Simulation summary

At the hybrid DFT (HSE06) level, Tl2Cu2SnS4 (Ibam, no. 72) shows a cell volume per atom of 23.5 Å³/atom. Experimentally, it has a volume of 22.58 Å³/atom (175 K, diffraction).
According to vdW-DF-cx, KEuSiS4 (P21) has a cell volume per atom of 24.6 Å³/atom. In the lab, KEuSiS4 (P21) shows a volume of 24.64 Å³/atom (170 K, diffraction).
According to AM05, rhombohedral SbI3 (R-3, no. 148) (remark: it relaxed far from the starting structure) has a cell volume per atom of 76.2 Å³/atom. In the lab, it shows a volume of 42.20 Å³/atom (diffraction).
At the r2SCANh level, cubic GaSb shows a cell volume per atom of 28.6 Å³/atom.
At the HSEsol level, hcp Ti shows a cell volume per atom of 16.7 Å³/atom. In the lab, it shows a volume of 17.64 Å³/atom (diffraction).
At the r2SCAN+D3 level, rock-salt CsF shows a cell volume per atom of 26.7 Å³/atom. When CsF (Fm-3m) is measured, the volume is 27.11 Å³/atom (diffraction).
At the hybrid DFT (HSE06) level, K2SiO3 (P21/c) (remark: it relaxed far from the starting structure) shows a cell volume per atom of 17.3 Å³/atom. Experiment gives K2SiO3 (P21/c) a volume of 16.80 Å³/atom (diffraction).
According to vdW-DF-cx, Ag8SiS6 (Pna21) (remark: it relaxed far from the starting structure) has a cell volume per atom of 19.0 Å³/atom. Experiment gives it a volume of 19.59 Å³/atom (diffraction).
At the DFT (r2SCAN) level, Bi4GeTe7 (P-3m1, no. 164) shows a cell volume per atom of 34.8 Å³/atom.
According to vdW-DF2, HgCdSBr (Cmmm, no. 65) has a cell volume per atom of 31.6 Å³/atom.
According to r2SCAN+D4, PtPb (P6_3/mmc, no. 194) has a cell volume per atom of 22.1 Å³/atom. When PtPb (P63/mmc) is measured, the volume is 21.49 Å³/atom (diffraction).
According to vdW-DF3-opt2, LiGaS2 (Pna21) has a cell volume per atom of 20.0 Å³/atom. Measurements on it find a volume of 19.90 Å³/atom (diffraction).
At the r2SCANh level, Co3Sn2S2 (R-3m) shows a cell volume per atom of 16.1 Å³/atom. Measurements on it find a volume of 15.54 Å³/atom (diffraction).
According to hybrid DFT (HSE06), CaC2-type SrC2 has a cell volume per atom of 19.1 Å³/atom. Measurements on it find a volume of 19.09 Å³/atom (diffraction).
At the hybrid DFT (HSE06) level, hexagonal GaN shows a cell volume per atom of 11.4 Å³/atom. When it is measured, the volume is 11.52 Å³/atom (diffraction).
At the PBE+D3 level, Ba2HgS5 (Pnma, no. 62) shows a cell volume per atom of 27.1 Å³/atom. In experiments on it, the volume is 27.67 Å³/atom (293 K, diffraction).
According to BLYP, LiN3 (C2/m, no. 12) has a cell volume per atom of 11.8 Å³/atom.
According to r2SCAN+D4, KClO4 (Pnma, no. 62) has a cell volume per atom of 14.6 Å³/atom. When it is measured, the volume is 14.80 Å³/atom (120 K, diffraction).
According to LAK, bismite (Bi2O3) has a cell volume per atom of 17.7 Å³/atom. In the lab, it shows a volume of 16.51 Å³/atom (diffraction).
According to DFT (PBE), ulexite (NaCaB5O6(OH)6·5H2O) has a cell volume per atom of 8.8 Å³/atom. When it is measured, the volume is 8.61 Å³/atom (diffraction).
At the revPBE level, alpha-NbO2 (I4_1/a, no. 88) shows a cell volume per atom of 12.2 Å³/atom. In the lab, it shows a volume of 11.72 Å³/atom (diffraction).
According to MS2, β-Ga2Se3 has a cell volume per atom of 25.1 Å³/atom. When Ga2Se3 (Cc) is measured, the volume is 24.56 Å³/atom (diffraction).
At the DFT (r2SCAN) level, PtHg2 (P4/mmm, no. 123) shows a cell volume per atom of 22.3 Å³/atom. Experimentally, it has a volume of 21.33 Å³/atom (diffraction).
At the OFR2 level, Zn2P2S6 (C2/m) shows a cell volume per atom of 20.0 Å³/atom.